| Crystal | Space group | System | experiment | Theory | Remark | Result |
|---|---|---|---|---|---|---|
| D019 Fe3Sn | - | NM calculation | - | revPBE | - | density of electronic states g(E) within roughly 0.2 eV on either side of the Fermi level 3.096 states/eV per atom |
| fluorite-type CoSi2 | - | biaxially strained by +2% in the (001) plane, cell otherwise fixed | - | r2SCAN | - | density of electronic states g(E) within roughly 0.2 eV on either side of the Fermi level 0.337 states/eV per atom; average Fermi velocity 7.674 10⁵ m/s |
| Cu2NBr | No. 5 | at the lattice parameters of Cu2NCl | - | PBE | - | density of electronic states g(E) within roughly 0.2 eV on either side of the Fermi level 0.427 states/eV per atom; average Fermi velocity 4.225 10⁵ m/s |
| CoAuSn8 | No. 21 | - | - | WC | - | density of electronic states g(E) within roughly 0.2 eV on either side of the Fermi level 0.386 states/eV per atom |
| ZrVN | No. 31 | - | - | PBE | - | density of electronic states g(E) within roughly 0.2 eV on either side of the Fermi level 0.625 states/eV per atom |
| MnP-type PtSi | - | -3% (001) biaxial strain | - | PBEsol | - | density of electronic states g(E) within roughly 0.2 eV on either side of the Fermi level 0.257 states/eV per atom; strain-induced change in total energy 25.51 meV/atom; mean biaxial stress (tension positive) -9.097 GPa |
| B8 FeO | - | +4.5% uniaxial deformation along [11-20], cell otherwise fixed | FeO (Fm-3m): ordered moment = 4.03 μB (for Fe, for the composition Fe₀.₉₉O, at 8 K, by neutron diffraction, on a powder) | LDA | - | density of electronic states g(E) within roughly 0.2 eV on either side of the Fermi level 0.912 states/eV per atom; average Fermi velocity 1.791 10⁵ m/s; largest local magnetic moment (spin contribution) 3.252 μB |
| Al2Cu | No. 139 | +1% uniaxial deformation along [100] | - | PBEsol | - | density of electronic states g(E) within roughly 0.2 eV on either side of the Fermi level 0.366 states/eV per atom; σ_uniaxial (tensile > 0) 1.343 GPa |
| RuNbO4 | No. 65 | - | - | LAK | - | density of electronic states g(E) within roughly 0.2 eV on either side of the Fermi level 0.523 states/eV per atom |
| ordered In0.75Ga0.25Te0.75Se0.25 | No. 71 | +2.4% uniaxial deformation along [100] | - | LDA | - | density of electronic states g(E) within roughly 0.2 eV on either side of the Fermi level 0.423 states/eV per atom |
| IrRhAl2 | No. 123 | +1% (001) biaxial strain | - | revTPSS | - | density of electronic states g(E) within roughly 0.2 eV on either side of the Fermi level 0.277 states/eV per atom; average Fermi velocity 4.387 10⁵ m/s; strain-induced change in total energy 3.212 meV/atom; mean biaxial stress (tension positive) 3.850 GPa |
| W3Ta3PtAg | No. 47 | - | - | LDA | - | density of electronic states g(E) within roughly 0.2 eV on either side of the Fermi level 0.814 states/eV per atom |
| TiMoS2Te2 | No. 187 | - | - | rev-vdW-DF2 | - | density of electronic states g(E) within roughly 0.2 eV on either side of the Fermi level 0.669 states/eV per atom |
| LaSc2N3 | No. 164 | at the lattice parameters of YSc2N3 | - | PBEsol | doubtful | density of electronic states g(E) within roughly 0.2 eV on either side of the Fermi level 0.061 states/eV per atom |
| Ni2AgSn | No. 225 | - | - | WC | - | density of electronic states g(E) within roughly 0.2 eV on either side of the Fermi level 0.552 states/eV per atom; average Fermi velocity 6.303 10⁵ m/s |
| GeBiSbTe4 | No. 160 | - | - | PBEsol | doubtful | density of electronic states g(E) within roughly 0.2 eV on either side of the Fermi level 0.212 states/eV per atom |